First-principles data

Crystal; Space group; System; Theory; Remark; Result; experiment
BeCu₃Te₄; P4̄3m, No. 215; -; DFT-PBEsol; -; lowest optical phonon at the zone centre (negative if imaginary) 63.27 cm⁻¹; -
TiAuIn₂; P4/mmm, No. 123; -; DFT-PBEsol; -; formation energy -0.29 eV per atom; -
NbIr₂; Cmcm, No. 63; -; DFT (r2SCAN); -; formation energy -0.51 eV per atom; -
PtAuNiGa; P4/nmm; -; DFT (LDA); -; density of states within about 0.2 eV of the Fermi level 0.442 states/eV per atom; -
titanium monosilicide (TiSi); P4/mmm, No. 123; -; SCAN; -; density of states within about 0.2 eV of the Fermi level 0.540 states/eV per atom; -
Co4Al3Si; P4/mmm; at 2.5 GPa; DFT-PBEsol; -; change in volume -1.202 %; -
MgSc₃Pt₂; P4/mmm, No. 123; lattice parameters set to MgSc₃Ni₂ values; TM; -; density of states within about 0.2 eV of the Fermi level 0.835 states/eV per atom; -
HfAgF₆; P4/mmm, No. 123; P4/mmm ordered phase, 33% dissimilar pairs; PET-OMAD-S (machine-learned potential); -; volume 19.7 Å³ per atom; -
Rb₅AgO₂Te; P4/mmm, No. 123; -; hybrid DFT (HSE06); -; calculated band gap 2.39 eV; -
Gd₃SbO₇; Cmcm, No. 63; -; DFT-PBEsol; -; formation energy -3.04 eV per atom; -
TaW₃; Immm, No. 71; -; DFT-PBEsol; -; "density of states within about 0.2 eV of the Fermi level 0.365 states/eV per atom; mean Fermi velocity 7.949 10⁵ m/s"; -
C15 PuPt₂; -; -; PET-OMat-S (machine-learned potential); -; "shear modulus (Hill average) 62.37 GPa; Young's modulus (Hill average) 164.1 GPa; elastic constant C11 217.1 GPa; elastic constant C12 113.6 GPa; elastic constant C44 70.61 GPa; Poisson's ratio (Hill average) 0.315"; -
BaTl₄Sb₂; C2/m, No. 12; -; DFT-PBEsol; -; volume 31.8 Å³ per atom; -
C₁₀H₁₀Cl₂ZnN₆O₂; P1̄, No. 2; -; r2SCAN+D3(BJ); -; formation energy -0.33 eV per atom; -
C6H14O5; C2; at 1.5 GPa; r2SCAN+rVV10; -; electron effective mass 3.15 electron masses; -
ordered In₀.₃₇₅Ga₀.₆₂₅As; R3m, No. 160; pressurized to 1 GPa; DFT-PBEsol; -; volume 24.4 Å³ per atom; -
Cs2KCrBrCl5; I4mm; -; LAK; -; largest spin moment on one atom 2.939 μB; -
FeRhPtNi; Pmmm, No. 47; -; DFT (r2SCAN); -; magnetic moment 1.33 μB per atom; -
ordered Ga₀.₃₇₅Al₀.₆₂₅As; Cm, No. 8; +0.75% [001] uniaxial strain; HSE06@PBE; -; calculated band gap 1.77 eV; -
Sr₃Sb₂P; P6̄2m, No. 189; -; GAM; -; volume 35.8 Å³ per atom; -
C₅N₄; R3c, No. 161; pressurized to 2 GPa; HSE06+D3; -; calculated band gap 7.23 eV; -
chalcopyrite magnesium germanium arsenide; -; pressurized to 2 GPa; DFT-PBEsol; -; hole mass (harmonic mean over directions) 0.153 m_e; -
Ga₃AlSe₂S₂; P3m1, No. 156; +1.2% [11̄00] uniaxial strain; r2SCAN+D3(BJ); -; "hole mass (harmonic mean over directions) 0.453 m_e; energy relative to the unstrained cell 0.961 meV/atom; uniaxial stress, positive in tension 1.220 GPa"; -
MgLi₂SiSe₄; I4̄2m, No. 121; -; hybrid DFT (HSE06); -; formation energy -1.10 eV per atom; -
AgGaP₂Se₆; P3̄1c, No. 163; (0001) in-plane biaxial strain of -0.5%; CHGNet 0.3.0+D3(BJ) (machine-learned potential); -; volume 21.7 Å³ per atom; unstrained AgGaP2Se6 (P-31c): volume = 23.44 Å³/atom (diffraction)
V3Ga3Al2; Pmmm; -; hybrid DFT (HSE06); -; bulk modulus 144 GPa; -
Ga3Al4BN8; P3m1; -; PET-OMat-S (machine-learned potential); without LO-TO splitting; highest zone-center phonon 1073 cm⁻¹; -
La₃Ag₃Bi₄; I4̄3d, No. 220; -; MACE-MPA-0 (machine-learned potential); without LO-TO splitting; highest zone-center phonon 145 cm⁻¹; -
NbZrW₂C₄; P2/m, No. 10; -; DFT (r2SCAN); -; bulk modulus 325 GPa; -
Ta₄Mo₃; I4/mmm, No. 139; +2% [100] uniaxial strain; WC; -; density of states within about 0.2 eV of the Fermi level 0.819 states/eV per atom; -
ZrPo; P63/mmc; +1.5% uniaxial strain along [1-100], other dimensions held; hybrid DFT (HSE06); -; lowest optical phonon at the zone centre (negative if imaginary) 93.62 cm⁻¹; -
B₂S₂O₉; C2, No. 5; (001) in-plane biaxial strain of +1.5%; r2SCAN+rVV10; -; hole mass (harmonic mean over directions) 2.729 m_e; -